Computed values

compound; symmetry; case; method; remark; result; experiment
alpha-lead monoxide; No. 129; -; r2SCAN+rVV10; doubtful: it includes the strain energy of another functional's geometry; heat of formation -1.4 eV atom⁻¹; formation enthalpy = -217.3 kJ/mol (litharge, 298 K)
magnesium metagermanate (MgGeO3); No. 8; -; MACE-MPA-0 (machine-learned potential); -; bulk elastic modulus 108 GPa; MgGeO3 (ilmenite structure, R-3): bulk modulus = 187 GPa (isothermal, pressure derivative assumed 4, static compression)
NaCl-type indium(III) phosphide; -; (110) surface, 3.9 Å thick layer; rev-vdW-DF2; doubtful: it includes the strain energy of another functional's geometry; specific surface energy 0.7 J m-2; InP (F-43m): surface energy = 0.86 J/m² (single crystal, (110) face, indentation bend fracture)
vanadium difluoride (VF2); No. 136; -; DFT (PBE); -; heat of formation -2.4 eV atom⁻¹; -
AuCuSn2; No. 58; (001) surface, 6.5 Å thick layer; PET-MAD-S 1.6 (machine-learned potential); -; specific surface energy 0.8 J m-2; -
TiCrN2; No. 123; (110) surface, 6.3 Å thick layer; DFT (PBE); -; specific surface energy 1.1 J m-2; -
wolfram (W); -; neutral vacancy (Va_W), calculated in a cell of 32 atoms; DFT (PBEsol); -; "average displacement of first-nearest-neighbor atoms away from the defect site -0.025 Å; max. displacement of host atoms 0.025 Å"; -
TaSnS3Se; Pm; sheet, 2 layers; LDA+SOC; -; calculated bandgap 0.0 eV; -
SbAsTa2O8; P1; -; DFT (PBEsol); -; average distance between Sb and its 3 nearest neighbours 2.068 Å; -
RbAuS; Cmcm; (100) surface, 9.9 Å film; DFT (PBEsol); -; electron affinity χ 2.3 eV; -
Hf3ZrN4; No. 139; C-for-N substitution (C_N) (next to 5 Hf and 1 Zr), doped with 25% carbon; DFT (PBE); -; "lattice parameter a 4.576 Å; unit cell dimension c 9.176 Å; average bond length at the dopant site (6 nearest neighbors) 2.277 Å; per-atom volume change ΔV/V_0 1.977 %"; -
MgZnO2; No. 166; (10-10) surface, 4.4 Å thick layer; DFT (PBE); -; ionization potential (IP) 4.2 eV; -
rock-salt SnTe; Fm-3m; neutral Sn vacancy, 32-atom cell, Te-rich; optB88-vdW; -; E_form 0.7 eV; -
HgTe; F-43m; (110) surface, 11.5 Å film; HSE06 hybrid DFT; -; calculated minimum direct band gap 0.963 eV; bulk HgTe (F-43m): band gap = 0 eV (a semimetal, at an unstated temperature)
Rb2CaHfSe4; C2/m; (010) surface, 10.1 Å film; PET-MAD-S 1.6 (machine-learned potential); -; specific surface energy 0.5 J m-2; -
hexagonal zinc(II) sulfide; -; N-for-S substitution (N_S), 1 out of 18; DFT (PBE); doubtful; "net magnetic moment of the simulation cell (spin only) 0.191 Bohr magnetons; largest local magnetic moment (spin contribution) 0.032 Bohr magnetons"; -
anhydrite (calcium sulphate); No. 63; -; PBE0@PBE; -; calculated minimum direct band gap 9.405 eV; -
PdNi; No. 59; (100) surface, 8.1 Å thick layer; vdW-DF-cx; -; "density of states within about 0.2 eV of the Fermi energy 1.829 states/eV per atom; spin polarization P close to the Fermi level -78.54 %; largest local magnetic moment (spin contribution) 0.929 Bohr magnetons"; -
YSc2In3AlGaN8; No. 8; -; DFT-LDA; -; "mass per unit volume 6.731 g/cm³; avg. NN distance r_NN 2.198 Å; lattice parameter a 20.70 Å; length of lattice vector b 3.185 Å; unit cell dimension c 5.502 Å; conventional unit cell angle β 95.28 deg"; -
carbon (C); No. 227; (111) surface, hydrogen-terminated film, 18.5 Å thick; DFT-LDA; -; electron affinity χ 1.0 eV; -
hafnium zirconate (HfZrO4); No. 59; (100) surface, 5.3 Å thick layer; DFT-LDA; -; electron affinity χ 2.4 eV; -
orthorhombic chromium orthovanadate; -; (110) surface, 4.6 Å thick layer; DFT (PBEsol); -; electron affinity χ 6.2 eV; -
MgCd2Zn2Te5; No. 160; (11-20) surface, 4.5 Å thick layer; HSE06 hybrid DFT; -; ionization potential (IP) 6.0 eV; -
Sc3CoC4; No. 71; (100) surface, 6.8 Å thick layer; r2SCAN meta-GGA; -; density of states within about 0.2 eV of the Fermi energy 0.695 states/eV per atom; -
HfZr2Ni3Al3; No. 38; (010) surface, 5.9 Å thick layer; DFT (PBEsol); -; specific surface energy 2.4 J m-2; -
Ga8As7S; No. 8; closely spaced dopants; DFT (PBE); doubtful: it includes the strain energy of another functional's geometry; energy of the pair relative to the two isolated defects 0.042 eV; -
CuPt-ordered AlGaAs2; -; (11-20) surface, 12.2 Å thick layer; HSE06@PBE; -; electron affinity χ 3.9 eV; -
Cd2HgCl6; -; neutral vacant Cd site (Va_Cd) in a sheet, calculated in a cell of 27 atoms; HSE06@PBE; -; ionization potential (IP) 8.8 eV; -
LaCo2Ni2Zn; No. 40; -; SCAN; doubtful: it includes the strain energy of another functional's geometry; heat of formation -0.1 eV atom⁻¹; -
Cr2AsSb; No. 187; (11-20) surface, 7.6 Å thick layer; BLYP; -; "density of states within about 0.2 eV of the Fermi energy 0.610 states/eV per atom; spin polarization P close to the Fermi level 55.64 %; largest local magnetic moment (spin contribution) 3.266 Bohr magnetons"; -
Cs2ClBr; No. 166; -; DFT (PBE); -; "lattice parameter a 5.110 Å; unit cell dimension c 25.09 Å; mass per unit volume 3.347 g/cm³; avg. NN distance r_NN 3.590 Å; shortest interatomic contact 3.563 Å"; -
TiNbSi4; No. 22; (110) surface, 8.4 Å thick layer; rev-vdW-DF2; -; electron work function 4.5 eV; -